Computed values

With r2SCAN+D3(BJ), we obtain for VSe5 [Cmcm] a volume of 23.7 Å³/atom. With PET-MAD-S 1.6+D3(BJ) (machine-learned potential), we obtain for monoclinic Li2Y2IBr7 [Cm] a volume of 30.1 Å³/atom. With PBEsol, we obtain for orthorhombic Rh3Ni2Pt2 [Cmcm] a volume of 13.2 Å³/atom. Calculations on rhombohedral Fe5Pt [R-3m] with EAM (force field) (remark: not the ground state) yield a volume of 14.6 Å³/atom. Calculations on orthorhombic La2Cu3Pd3Ni4 [Cmmm] with r²SCAN yield a volume of 15.8 Å³/atom. Calculations on orthorhombic IrNi6Ag5 [Immm] with PET-OMat-S (machine-learned potential) yield a volume of 13.9 Å³/atom. With HSE06, we obtain for RbLiTeCl6 [P312] a volume of 31.8 Å³/atom. Calculations on monoclinic Cu4SiGeTe6 [Cm] with BLYP yield a volume of 30.1 Å³/atom. Calculations on triclinic ordered PtSe0.125S0.875 [P1] with PET-OMat-S (machine-learned potential) yield a volume of 17.9 Å³/atom. Calculations on Heusler ZrNi2Ga [Fm-3m] with PET-OMat-S (machine-learned potential) yield a volume of 14.2 Å³/atom. When ZrNi2Ga (Fm-3m) is measured, the volume is 14.21 Å³/atom (diffraction). With PBEsol, we obtain for tetragonal AuAg2SiSe4 [I-42m] a volume of 24.1 Å³/atom. Calculations on tetragonal Cs3TaO4 [I-42m] with r²SCAN yield a volume of 27.6 Å³/atom.